{"formula": "Cu2PdSn", "sg": "Fm-3m", "xc": "PBEsol", "minimum optical phonon frequency ω_min at the Γ point (imaginary modes negative) [cm⁻¹]": 123.8}
{"formula": "MnSe", "sg": "P4/nmm", "observed": "MnSe (P63mc): volume = 24.70 Å³/atom (diffraction)", "xc": "rev-vdW-DF2", "volume [Å3/atom]": 18.4}
{"formula": "Ge₅C", "sg": "P6̄2m", "case": "+1% equibiaxial strain in (0001)", "xc": "PBE", "volume [Å3/atom]": 19.6}
{"formula": "MoCuBa₂Se₆", "sg": "I4/m", "xc": "PET-OMat-S (machine-learned potential)", "minimum optical phonon frequency ω_min at the Γ point (imaginary modes negative) [cm⁻¹]": -61.12}
{"formula": "WZr₂HfF₁₂", "sg": "R3̄m", "xc": "optB88-vdW", "average DOS within approximately ±0.4 eV of the Fermi level [states/eV per atom]": 0.514}
{"formula": "vacancy-ordered double perovskite SnRb₂Cl₆", "case": "+3% strain applied along the [110] axis", "observed": "unstrained SnRb2Cl6 (Fm-3m): refractive index = 1.665 (powder, at 589 nm, grain immersion in white light)", "xc": "PBE+D3(BJ)", "mean clamped-ion dielectric constant": 2.899, "direction-averaged n(0)": 1.703}
{"formula": "Al₂Mg₃N₄", "sg": "C2/c", "case": "-3% strain applied along the [001] axis", "xc": "PET-MAD-S 1.6 (machine-learned potential)", "energy difference ΔE with respect to the unstrained lattice [meV per atom]": 4.535, "applied uniaxial stress (σ > 0 for tension) [GPa]": -4.258}
{"formula": "osbornite (TiN)", "case": "+1% strain applied along the [001] axis", "xc": "r²SCAN+D3(BJ)-ATM", "remark": "without LO-TO splitting", "highest phonon wavenumber at q = 0 (without LO–TO splitting) [cm⁻¹]": 533}
{"formula": "Cs₂TeSe₂", "sg": "Cmc2₁", "case": "-0.8% strain applied along the [010] axis", "xc": "PBE", "volume [Å3/atom]": 41.1}
{"formula": "TiHfSr₂O₆", "sg": "Pmm2", "case": "[010], [100] shear strain component = +1.5%", "xc": "PET-MAD-S 1.6 (machine-learned potential)", "energy difference ΔE with respect to the unstrained lattice [meV per atom]": 0.842, "stress in shear [GPa]": 1.385}
{"formula": "CaNS₃", "sg": "R3̄", "xc": "PBE+D3(BJ)", "E_f [eV atom⁻¹]": -0.51}
{"formula": "SnHfPb₂O₆", "sg": "Amm2", "xc": "LDA", "remark": "doubtful: it includes the strain energy of another functional's geometry", "energy relative to the ordered Pmm2 structure [meV per atom]": -7.754}
{"formula": "ordered Mg₀.₂₅Zn₀.₇₅O", "sg": "P4̄m2", "case": "+1.5% strain applied along the [110] axis", "xc": "r²SCAN+rVV10", "energy difference ΔE with respect to the unstrained lattice [meV per atom]": 0.491, "applied uniaxial stress (σ > 0 for tension) [GPa]": 0.930}
{"formula": "2H-WSSe", "sg": "P63mc", "xc": "SevenNet-l3i5+D3(BJ) (machine-learned potential)", "volume [Å3/atom]": 18.4}
{"formula": "CuNd₂O₄", "sg": "I4/mmm", "observed": "volume = 13.45 Å³/atom (20 K, diffraction)", "xc": "LDA", "volume [Å3/atom]": 12.3}
{"formula": "CaF2-type CoSi₂", "case": "biaxially strained by +1.6% in the (110) plane, cell otherwise fixed", "xc": "GFN1-xTB (tight binding)", "minimum optical phonon frequency ω_min at the Γ point (imaginary modes negative) [cm⁻¹]": 271.1}
{"formula": "wurtzite GaN", "sg": "P6₃mc", "case": "[0001], [112̄0] shear strain component = +1.8%", "observed": "unstrained GaN (wurtzite, P63mc): electronic permittivity = 5.35 (high-frequency), refractive index = 2.35 (at 1000 nm)", "xc": "PBE", "minimum optical phonon frequency ω_min at the Γ point (imaginary modes negative) [cm⁻¹]": 137.5, "mean clamped-ion dielectric constant": 5.989, "direction-averaged n(0)": 2.447}
{"formula": "K₂BiAsSnS₆", "sg": "P3", "case": "biaxially strained by +3% in the (0001) plane, cell otherwise fixed", "xc": "HSE06@PBE", "computed lowest direct band-gap energy E_dir [eV]": 1.962}
{"formula": "BiHfSrKO₆", "sg": "P4₂/mmc", "xc": "SevenNet-0 (machine-learned potential)", "Hill-averaged shear modulus GH [GPa]": 79.26, "polycrystalline Young's modulus (Hill) [GPa]": 195.7, "highest Γ-point phonon frequency of the simulation cell [cm⁻¹]": 763.0, "energy relative to the ordered F4̄3m structure [meV per atom]": 12.30, "polycrystalline Poisson's ratio ν (Hill average)": 0.234, "polycrystalline P-wave velocity [km s⁻¹]": 5.768}
{"formula": "InGa2AlSe6", "sg": "R3", "xc": "PBEsol", "remark": "without LO-TO splitting", "highest phonon wavenumber at q = 0 (without LO–TO splitting) [cm⁻¹]": 279}
{"formula": "RuTiC", "sg": "P6̄2m", "xc": "PBE", "ρ_calc [g cm⁻³]": 8.021, "mean nearest-neighbor separation [Å]": 2.286, "a-axis lattice constant [Å]": 6.055, "cell length c [Å]": 3.149, "⟨dNN⟩ (Ti site, 11-fold coordination) [Å]": 2.552}
{"formula": "Lu4IrAuAg2", "sg": "R-3m", "case": "-3.6% uniaxial strain along [0001], other dimensions held", "xc": "PBEsol", "average DOS within approximately ±0.2 eV of the Fermi level [states/eV per atom]": 0.544, "energy difference ΔE with respect to the unstrained lattice [meV per atom]": 16.45, "applied uniaxial stress (σ > 0 for tension) [GPa]": -7.636}
{"formula": "TaW", "sg": "P2₁/m", "xc": "EAM (force field)", "volume [Å3/atom]": 16.8}
{"formula": "BiNiRhLi", "sg": "F4̄3m", "xc": "MACE-MPA-0 (machine-learned potential)", "Hill-averaged shear modulus GH [GPa]": 15.76, "polycrystalline Young's modulus (Hill) [GPa]": 44.94, "C11 [GPa]": 103.8, "C12 [GPa]": 100.0, "C44 [GPa]": 43.82, "polycrystalline Poisson's ratio ν (Hill average)": 0.426}
{"formula": "TaMo2ReS8", "sg": "P2/m", "case": "at 1.5 GPa", "xc": "r²SCAN+D3(BJ)", "volume [Å3/atom]": 17.6}
{"formula": "ZnMnO₂", "sg": "Cm", "xc": "PBE", "largest local spin magnetic moment μ_spin [Bohr magnetons]": 4.304}
{"formula": "MoW₂Si₆", "sg": "C2/m", "case": "+0.75% equibiaxial strain in (001)", "xc": "PBEsol", "volume [Å3/atom]": 13.5}
{"formula": "Ni₃PdGe₄", "sg": "Pm", "xc": "SevenNet-0 (machine-learned potential)", "volume [Å3/atom]": 14.4}
{"formula": "AlGaInP₃", "sg": "P3m1", "case": "at the lattice parameters of InGaAlAs₃", "xc": "PBEsol", "bulk modulus [GPa]": 45}
{"formula": "TlMnF3", "sg": "Pm-3m", "case": "+1.5% uniaxial strain along [001]", "xc": "TPSS", "computed VBM–CBM gap [eV]": 1.96}
{"formula": "InCo₆ScN₂", "sg": "P4/mmm", "xc": "PET-OMat-S (machine-learned potential)", "remark": "without LO-TO splitting", "highest phonon wavenumber at q = 0 (without LO–TO splitting) [cm⁻¹]": 588}
{"formula": "AlScYN₃", "sg": "P3m1", "case": "+1.6% [11̄00] uniaxial strain, lateral dimensions fixed", "xc": "PET-OMat-S+D3(BJ) (machine-learned potential)", "energy difference ΔE with respect to the unstrained lattice [meV per atom]": 3.186, "applied uniaxial stress (σ > 0 for tension) [GPa]": 5.560}